Calculated properties

Within PBEsol, Ga4Al2PSb5 in No. 156 (+2.25% uniaxial strain along [1-100]) is found to have a mean atomic volume of 27.5 Å³/atom.
Ta2MnS2Se4 in No. 156 (spins alternating (10-10) planes) was studied in rev-vdW-DF2, where its mean atomic volume equals 20.4 Å³/atom.
In2B5P3As4 in No. 160 (at 3 GPa) was studied in r2SCAN, where its mean atomic volume equals 15.6 Å³/atom.
Ti5MoRu4 in No. 123 was studied in MACE-MPA-0 (machine-learned potential), where its mean atomic volume equals 14.8 Å³/atom.
Y3GaSe2 in No. 12 was studied in PET-OMat-S (machine-learned potential), where its mean atomic volume equals 24.8 Å³/atom.
ordered Mg0.25Zn0.75Pt in No. 139 (-2.4% biaxial strain in the (100) plane) was studied in PBEsol, where its mean atomic volume equals 14.0 Å³/atom.
Ta6Pt7 in No. 166 was studied in HISS, where its mean atomic volume equals 16.3 Å³/atom.
Experiment gives SiC (P63mc) a volume of 10.36 Å³/atom (6-layer polytype, diffraction). 6H-silicon carbide in No. 186 was studied in HSE06, where its mean atomic volume equals 10.3 Å³/atom.
Experiment gives LaF3 (P63/mmc) a volume of 13.70 Å³/atom (diffraction). Within r2SCAN, LaF3 in P63/mmc is found to have a mean atomic volume of 13.7 Å³/atom.
Ca3Mg2Cu2P4 in No. 164 was studied in MACE-MPA-0+D3(BJ) (machine-learned potential), where its mean atomic volume equals 18.8 Å³/atom.
InAlP2 in P-4m2 (+2% uniaxial strain along [001]) was studied in GFN1-xTB (tight binding), where its mean atomic volume equals 23.9 Å³/atom.
Within rev-vdW-DF2, V2Sn3S6Se4 in No. 156 (+2% uniaxial strain along [11-20]) is found to have a mean atomic volume of 22.2 Å³/atom.